* rock-salt YN (Fm-3m, #225), substitutional fluorine impurity at the nitrogen site (F_N), 3.7% F: r²SCAN lattice parameter a 4.894 Å, average of the 6 shortest interatomic distances from the doping site 2.566 Å, change in average atomic volume -0.100 %
* beta-CdC2O4, substitutional germanium impurity at the carbon site (Ge_C), 1 in 8: HSE lattice parameter a 6.105 Å, lattice constant b 5.454 Å, lattice parameter c 6.656 Å, average of the 2 shortest interatomic distances from the doping site 1.709 Å, change in average atomic volume 6.209 %
* IrCo4Ni (C2): GGA-PBEsol lattice parameter a 4.329 Å, lattice constant b 7.494 Å, lattice parameter c 4.341 Å, ρ 12.15 g/cm^3, average nearest-neighbor distance ⟨d_NN⟩ 2.477 Å, mean separation ⟨d⟩ between nickel and its 12 closest neighbors 2.502 Å
* ZrSn3S8 (P2/m, #10): rev-vdW-DF2 lattice parameter a 8.590 Å, lattice constant b 3.673 Å, lattice parameter c 8.776 Å, ρ 4.238 g/cm^3, average nearest-neighbor distance ⟨d_NN⟩ 2.578 Å, lattice angle β of the conventional cell 95.05 deg
* FeB (Cmcm, #63), substitutional rhodium impurity at the iron site (Rh_Fe), 1 in 12: GGA-PBEsol lattice parameter a 2.851 Å, lattice constant b 7.404 Å, lattice parameter c 2.996 Å, average of the 7 shortest interatomic distances from the doping site 2.179 Å, change in average atomic volume 2.342 %
* Ti5V3C2N2 (Cm): r²SCAN lattice parameter a 6.938 Å, lattice constant b 6.841 Å, lattice parameter c 6.021 Å
* Ba2Zn4In3Sn (C222, #21): r²SCAN lattice parameter a 6.639 Å, lattice constant b 6.647 Å, lattice parameter c 11.57 Å
* GaSn2Bi (I-42d, #122): r²SCAN lattice parameter a 6.454 Å, lattice parameter c 12.99 Å, ρ 6.335 g/cm^3, average nearest-neighbor distance ⟨d_NN⟩ 2.734 Å, mean separation ⟨d⟩ between bismuth and its 4 closest neighbors 2.958 Å
* FePtPdCu (I-4m2, #119), substitutional gold impurity at the platinum site (Au_Pt), 1 in 8: r²SCAN lattice parameter a 3.946 Å, lattice parameter c 7.010 Å, average of the 12 shortest interatomic distances from the doping site 2.711 Å, change in average atomic volume 0.470 %
* rutile WO2: r²SCAN lattice parameter a 4.981 Å, lattice parameter c 2.683 Å, ρ 10.77 g/cm^3, average nearest-neighbor distance ⟨d_NN⟩ 1.969 Å, separation of the closest pair of atoms 1.969 Å; vs measured: WO2 (monoclinic, P21/c): density 10.8 g/cm³ (298 K)
* YScAl2N4 (R3m, #160), substitutional strontium impurity at the yttrium site (Sr_Y), 1 in 4: r²SCAN lattice parameter a 3.112 Å, lattice parameter c 30.66 Å, average of the 6 shortest interatomic distances from the doping site 2.432 Å, change in average atomic volume 1.065 %
* Cd3HgTe4 (Pmm2), Zn substituting for Cd (site 2 of 2), 1 in 12: r²SCAN lattice parameter a 4.621 Å, lattice constant b 9.237 Å, lattice parameter c 6.529 Å, average of the 4 shortest interatomic distances from the doping site 2.673 Å, change in average atomic volume -1.304 %
* L21 MnFe2Si, substitutional tungsten impurity at the iron site (W_Fe), 1 in 16: GGA-PBEsol lattice parameter a 5.557 Å, average of the 8 shortest interatomic distances from the doping site 2.469 Å, change in average atomic volume 2.027 %
* BiTe2 (C2/m, #12), substitutional sulfur impurity at the tellurium site (S_Te) (site 3 of 4), 1 in 24: r2SCAN+D3(BJ) lattice parameter a 18.13 Å, lattice constant b 4.417 Å, lattice parameter c 13.12 Å, average distance from the dopant site to its nearest neighbor 2.431 Å, change in average atomic volume -1.399 %
* rock-salt PbSe (Fm-3m), Be substituting for Pb, 1 in 16: GGA-PBEsol lattice parameter a 6.094 Å, change in average atomic volume -0.438 %
* Rb2NiSb2 (Cmcm): r²SCAN lattice parameter a 7.476 Å, lattice constant b 14.37 Å, lattice parameter c 6.396 Å, ρ 4.573 g/cm^3, average nearest-neighbor distance ⟨d_NN⟩ 2.921 Å, separation of the closest pair of atoms 2.528 Å
* Ba2TiS3Se (Immm, #71), substitutional antimony impurity at the selenium site (Sb_Se), 1 in 5: r²SCAN lattice parameter a 4.753 Å, lattice constant b 5.005 Å, lattice parameter c 16.00 Å, average of the 2 shortest interatomic distances from the doping site 2.710 Å, change in average atomic volume 1.760 %
* Ti3Sb (Pm-3n), Ga substituting for Sb, 12.5% Ga: r²SCAN lattice parameter a 5.190 Å, average of the 12 shortest interatomic distances from the doping site 2.846 Å, change in average atomic volume -0.973 %
* HfS2 (R-3m, #166): HSE06+D3 lattice parameter a 3.617 Å, lattice parameter c 36.50 Å, ρ 5.845 g/cm^3, average nearest-neighbor distance ⟨d_NN⟩ 2.532 Å, mean interlayer spacing ⟨d⟩ 6.083 Å; vs measured: HfS2 (P-3m1): density 6.03 g/cm³
* RuCuAl (F-43m, #216), substitutional gold impurity at the ruthenium site (Au_Ru), 1 in 8: GGA-PBEsol lattice parameter a 5.634 Å, average of the 4 shortest interatomic distances from the doping site 2.481 Å, change in average atomic volume 1.394 %
* ScAuSi (P-6m2, #187): r²SCAN lattice parameter a 4.223 Å, lattice parameter c 6.880 Å, ρ 8.439 g/cm^3, average nearest-neighbor distance ⟨d_NN⟩ 2.612 Å, separation of the closest pair of atoms 2.501 Å; vs measured: a = 4.212 Å (single crystal, single-crystal diffractometry)
* Pd6SnTe2 (P31m, #157), substitutional selenium impurity at the tellurium site (Se_Te), 1 in 12: GGA-PBEsol lattice parameter a 7.411 Å, lattice parameter c 3.240 Å, average of the 11 shortest interatomic distances from the doping site 2.828 Å, change in average atomic volume -0.663 %
* L10 PtMn: GGA-PBEsol (remark: doubtful: the run may have ended in a false, metastable or unconverged electronic or spin state) lattice parameter a 2.744 Å, lattice parameter c 3.691 Å; vs measured: a = 2.726, c = 3.712 Å (diffraction)
* Zr4SiC2 (Cmcm, #63), substitutional boron impurity at the carbon site (B_C), 1 in 8: r²SCAN lattice parameter a 3.458 Å, lattice constant b 11.27 Å, lattice parameter c 11.73 Å, average of the 6 shortest interatomic distances from the doping site 2.398 Å, change in average atomic volume 0.884 %
* Mg2Pt3Pd8 (P-1, #2): r²SCAN lattice parameter a 4.775 Å, lattice constant b 6.240 Å, lattice parameter c 7.316 Å, ρ 12.55 g/cm^3, average nearest-neighbor distance ⟨d_NN⟩ 2.750 Å, separation of the closest pair of atoms 2.738 Å
* Zn2VFe3O8 (R-3m, #166), substitutional fluorine impurity at the oxygen site (F_O) (next to 3 Fe and 1 Zn), 1 in 16: GGA-PBEsol (remark: doubtful) lattice parameter a 5.930 Å, lattice parameter c 14.49 Å, average of the 4 shortest interatomic distances from the doping site 2.122 Å, change in average atomic volume 0.582 %
* InSiTe3 (P-31m, #162): r2SCAN+rVV10 lattice parameter a 7.092 Å, lattice parameter c 7.231 Å
* Ta2MoSe4Te2 (P3m1, #156), substitutional chlorine impurity at the tellurium site (Cl_Te) (site 2 of 2), 1 in 8: r2SCAN+rVV10 lattice parameter a 3.465 Å, lattice parameter c 20.34 Å, average of the 3 shortest interatomic distances from the doping site 2.470 Å, change in average atomic volume -2.352 %
* CeCoGe3 (I4mm): GGA-PBEsol lattice parameter a 4.254 Å, lattice parameter c 9.633 Å, ρ 7.945 g/cm^3, average nearest-neighbor distance ⟨d_NN⟩ 2.434 Å, separation of the closest pair of atoms 2.253 Å; vs measured: a = 4.32, c = 9.835 Å (tetragonal BaNiSn3 type, 300 K, powder X-ray diffraction)
* Cd4Zn2SeTe5 (P1, #1), substitutional gallium impurity at the cadmium site (Ga_Cd) (site 3 of 4), 1 in 8: r²SCAN lattice parameter a 4.446 Å, lattice constant b 7.313 Å, lattice parameter c 11.93 Å, average of the 4 shortest interatomic distances from the doping site 2.820 Å, change in average atomic volume -0.201 %
* Sr2Ag2Zn (C2/m, #12): GGA-PBEsol lattice parameter a 7.456 Å, lattice constant b 9.648 Å, lattice parameter c 4.528 Å, ρ 5.837 g/cm^3, average nearest-neighbor distance ⟨d_NN⟩ 2.937 Å, mean separation ⟨d⟩ between silver and its 3 closest neighbors 2.792 Å
* Pt5PdSe12 (C2/m), Br substituting for Se (site 4 of 4), 1 in 24: r2SCAN+D3(BJ) lattice parameter a 6.417 Å, lattice constant b 11.13 Å, lattice parameter c 11.20 Å, average of the 3 shortest interatomic distances from the doping site 2.709 Å, change in average atomic volume 0.483 %